Comparing methods with experiment: volume

C6H12O (Pc): calculated: r²SCAN+rVV10 7.43 Å³/atom | lab: 7.78 Å³/atom (2 K, diffraction)
CdSe2O5 (C2/c): calculated: HSE06 hybrid DFT 15.73 Å³/atom; GGA-PBEsol 14.99 Å³/atom; r²SCAN+D4 14.8 Å³/atom; PET-MAD-S 1.6 (machine-learned potential) 15.21 Å³/atom; GGA-PBE 16.48 Å³/atom; r2SCAN meta-GGA 15.19 Å³/atom; r²SCAN+rVV10 14.65 Å³/atom; CHGNet 0.3.0+D3(BJ) (machine-learned potential) 14.58 Å³/atom | lab: 14.89 Å³/atom (298 K, diffraction)
Sr3CaRu2O9 (P21/c): calculated: r2SCAN meta-GGA 13.12 Å³/atom | lab: 13.14 Å³/atom (diffraction)
C4H14Br2N2O (C2/c): calculated: r²SCAN+rVV10 9.29 Å³/atom | lab: 9.75 Å³/atom (295 K, diffraction)
LiLaTiO4 (P4/nmm): calculated: GGA-PBEsol 12.09 Å³/atom; PET-MAD-S 1.6 (machine-learned potential) 12.23 Å³/atom; the RPA on the volume (on PBEsol's orbitals) 12.24 Å³/atom; GGA-PBE 12.51 Å³/atom; HSE06 hybrid DFT 12.18 Å³/atom; r²SCAN+rVV10 12.14 Å³/atom; PBE+D3(BJ) 12.15 Å³/atom; r2SCAN meta-GGA 12.26 Å³/atom | lab: 12.28 Å³/atom (diffraction)
C2O3F2 (P212121): calculated: r²SCAN+rVV10 12.17 Å³/atom | lab: 13.26 Å³/atom (diffraction)
SrBe(OH)4 (I41/acd): calculated: r2SCAN meta-GGA 9.64 Å³/atom | lab: 9.79 Å³/atom (293 K, diffraction)
C15H10O2 (P-1): calculated: HSE06+D3 9.528 Å³/atom; PET-OMAD-S+D3(BJ) (machine-learned potential) 8.954 Å³/atom; DFT-LDA 8.595 Å³/atom; PET-OMat-S+D3(BJ) (machine-learned potential) 9.058 Å³/atom; HSE06+D3(BJ) 9.386 Å³/atom; rVV10 9.27 Å³/atom; r²SCAN+D3(BJ)-ATM 9.351 Å³/atom; BEEF-vdW 10.51 Å³/atom | lab: 9.78 Å³/atom (296 K, diffraction)
CH4MoN2O4 (P2/c): calculated: r²SCAN+rVV10 9.87 Å³/atom | lab: 10.04 Å³/atom (100 K, diffraction)
LiVSi2O6 (C2/c): calculated: r²SCAN+U+rVV10 10.29 Å³/atom; GGA-PBEsol 10.3 Å³/atom; r²SCAN+D3(BJ) 10.28 Å³/atom; GGA-PBE 10.65 Å³/atom; PBE+U 10.83 Å³/atom; r2SCAN meta-GGA 10.45 Å³/atom; r²SCAN+U 10.39 Å³/atom; HSE06 hybrid DFT 10.5 Å³/atom | lab: 10.33 Å³/atom (293 K, diffraction); 10.33 Å³/atom (diffraction)
C2H2Cl4 (P21/c): calculated: r²SCAN+rVV10 16.93 Å³/atom; rVV10 16.9 Å³/atom; MACE-MPA-0+D3(BJ) (machine-learned potential) 17.84 Å³/atom; HSE06+D3 18.87 Å³/atom; PBEsol+D3 16.01 Å³/atom; DFT-LDA 15.31 Å³/atom; SevenNet-0+D3(BJ) (machine-learned potential) 17.47 Å³/atom; HSE06+D3(BJ) 17.64 Å³/atom | lab: 18.25 Å³/atom (150 K, diffraction)
BiCuP2Se6 (R-3): calculated: r²SCAN+rVV10 25.19 Å³/atom | lab: 24.65 Å³/atom (293 K, diffraction)